Calculated properties

[GW (G₀W₀@r2SCAN)] Cd2 Mg1 Te4 Zn1 (Cm), +3% biaxial strain in the (010) plane, other dimensions held: computed minimum vertical band gap = 1.900 eV
[PBEsol] beryllium sulfide (P42/mnm), +1% uniaxial strain along [001]: computed minimum vertical band gap = 3.727 eV
[TM] As2 Hf1 O8 Sr1 (P-3m1): computed minimum vertical band gap = 4.012 eV
[LDA (VWN)] lutetium niobate (P2/c): computed minimum vertical band gap = 3.553 eV
[HSE12s] Cd2 Hg1 Te3 (Pmn21): computed minimum vertical band gap = 0.950 eV
[HSE06] Cu1 In1 S1 Se1 (I212121), -1.5% uniaxial strain along [001]: computed minimum vertical band gap = 1.046 eV, strain energy = 0.694 meV atom⁻¹, uniaxial stress (tension positive) = -0.639 GPa; vs measured: unstrained Cu1 In1 S1 Se1 (alloy, I-42d): band gap = 1.2 eV
[PBEsol] As2 Ca1 O8 Pt1 (C2/m), -1% biaxial strain in the (001) plane: computed minimum vertical band gap = 1.715 eV
[HSE06] Au4 Br1 Cl1 Cs6 (I4/mmm): computed minimum vertical band gap = 2.171 eV
[HSEsol] Ga1 In2 P2 Sb1 (I-4m2), at 0.5 GPa: computed minimum vertical band gap = 0.722 eV
[r2SCAN+rVV10] Cd5 S1 Se1 Te3 (R3m): computed minimum vertical band gap = 0.531 eV
[LDA+SOC] Ba1 H1 P1 Sr1 (P63mc): computed minimum vertical band gap = 1.774 eV
[HSE06+D3(BJ)] Hf1 Se1 Te1 (P3m1), +3% biaxial strain in the (0001) plane, other dimensions held: computed minimum vertical band gap = 1.403 eV, strain energy = 16.83 meV atom⁻¹, average in-plane stress (tensile positive) = 3.428 GPa